Computed values

CsSbSe₂ (C2/c)
functional: r2SCAN+rVV10
cell volume per atom: 40 Å^3/atom
measured: CsSbSe2 (P21/c): volume 35.65 Å³/atom (diffraction)

LiCaAl (Pnma)
functional: GGA-PBEsol
cell volume per atom: 22 Å^3/atom

BaIn₄I₆ (C2/m)
functional: r2SCAN+rVV10
formation enthalpy: -0.9 eV atom⁻¹

CaSc₂Se₄ (P2/m)
functional: perturbation theory for the dielectric response (r2SCAN)
high-frequency dielectric constant ε∞ used in the polaron model: 6.92

Cs₂SrSiO₄ (P2₁/m)
functional: GGA-PBEsol
mass per unit volume: 4.77 g/cc

cubic Laves phase LuCo₂
functional: a learned potential, at 300 K with vibrations, on a structure that the potential relaxed and DFT didn't
MLIP atomic volume at 300 K with phonon contributions: 14.92 Å^3/atom
measured: volume 15.06 Å³/atom (diffraction)

Na₂CaZrF₈ (I-4)
functional: r²SCAN
cell volume per atom: 13 Å^3/atom

Nb₃TeCl₇ (P3m1)
functional: r2SCAN with spin-orbit coupling
fraction of the CBM spin texture along a single axis (r2SCAN): 94 %
CB-edge spin splitting Δc from r2SCAN: 1 meV
fraction of the valence-band-edge spin texture along a single axis (r2SCAN): 67 %
valence-band-edge spin splitting calculated with r²SCAN: 5 meV
linear spin-splitting coefficient at the conduction band minimum (r2SCAN): 0.06 eV Å

NbSbO₄ (Cc)
functional: r2SCAN+rVV10
cell volume per atom: 14 Å^3/atom
measured: NbSbO4 (Pna21): volume 13.47 Å³/atom (diffraction)

H₆Si₅O₂F₄ (P1)
functional: the Bethe-Salpeter equation (on r2SCAN's bands)
S1 exciton binding energy (BSE): 1.628 eV
energy separation from S1 to the first bright excitonic state: 0.000 meV
energy difference ΔE between the first non-dark singlet state and the lowest singlet state: 0.000 meV
total oscillator strength per unit volume of the lowest-energy bright exciton: 4.37 per nm³
polarization-maximized oscillator strength of the lowest bright excitonic transition: 13.1 per nm³
energy of the lowest singlet exciton relative to the lowest triplet: 498.9 meV

SrHg₂Ge₂ (I4/mmm)
functional: r²SCAN
formation enthalpy: -0.3 eV atom⁻¹

CaH (Fm-3m)
functional: r²SCAN
formation enthalpy: -0.2 eV atom⁻¹

barium hexafluoronickelate(IV) (BaNiF₆) (R-3m)
functional: r2SCAN+U
bulk modulus B0: 59 GPa

TaNbO₅ (P-1)
functional: r2SCAN+D4
min. optical phonon freq.: 92 cm^-1
highest zone-centre phonon wavenumber with the longitudinal-optical (LO) correction: 981 cm^-1
combined spectral width of the hyperbolic regions: 756 cm^-1
lowest polar phonon frequency: 176 cm^-1

Nb5Co3B10 (C2/m), pH: 7
functional: a Pourbaix diagram (r2SCAN, with tabulated energies of ions and oxides)
energy above the Pourbaix hull at pH = 7 and E = 1.23 V: 6.05 eV atom⁻¹
proportion of atoms other than O and H forming aqueous or gaseous species at 1.23 V and pH 7: 56 %
V(O-containing solid products)/V(parent) at pH 7, E = 1.23 V: 1.8

LaYCF (P-3m1)
functional: r²SCAN
calculated bandgap: 0.0 eV

TlVS₃ (Cmc2₁)
functional: r2SCAN+rVV10
magnetization M: 0.0 μB/atom

CsNbMoO₆ (Ima2)
functional: r²SCAN
static εr: 44

α-cristobalite silica (P4₁2₁2)
functional: r2SCAN+rVV10
highest zone-centre vibrational wavenumber excluding the longitudinal-optical (LO) shift: 1181 cm^-1
position of the strongest Raman peak between 120 and 400 cm⁻¹: 244 cm^-1
differential Raman cross-section per unit volume of the most intense peak between 120 and 400 cm⁻¹: 23.1 10⁻⁹ per cm and steradian
differential Raman cross-section per unit volume summed over all non-LO lines between 120 and 400 cm⁻¹: 31.2 10⁻⁹ per cm and steradian
integrated intensity of the strongest Raman peak between 120 and 400 cm⁻¹ relative to the whole spectrum: 31 %
measured: highest zone-centre phonon 1196 cm⁻¹ (powder, infrared spectroscopy)

W₂ReOs₄SiB₂ (P4/mbm)
functional: a learned potential, on a structure that the potential relaxed and DFT didn't
volume after relaxation with a machine-learning interatomic potential instead of DFT: 12.41 Å^3/atom
MLIP formation energy (MLIP-relaxed structure, no DFT relaxation): -0.202 eV atom⁻¹
MLIP energy above competing phases (MLIP-relaxed structure, no DFT relaxation): 35 meV atom⁻¹

MgBeCl4 (Cmcm)
functional: time-dependent LDA
energy of the dominant peak in the electron energy-loss spectrum from time-dependent DFT: 20.8 eV

Sn4P3S (Pm-3m)
functional: isotropic Eliashberg theory in r2SCAN
r2SCAN superconducting transition temperature from isotropic Eliashberg theory: 7.6 K

Ba₂LaSbO₆ (R-3)
functional: r²SCAN
electronic part of the relative permittivity (εel): 4.01
lowest optical phonon frequency at Γ: 38 cm^-1
highest zone-centre phonon wavenumber with the longitudinal-optical (LO) correction: 721 cm^-1
average frequency of the IR-active modes: 128 cm^-1

Sb₂TeI (R-3m)
functional: r2SCAN+rVV10
magnetization M: 0.0 μB/atom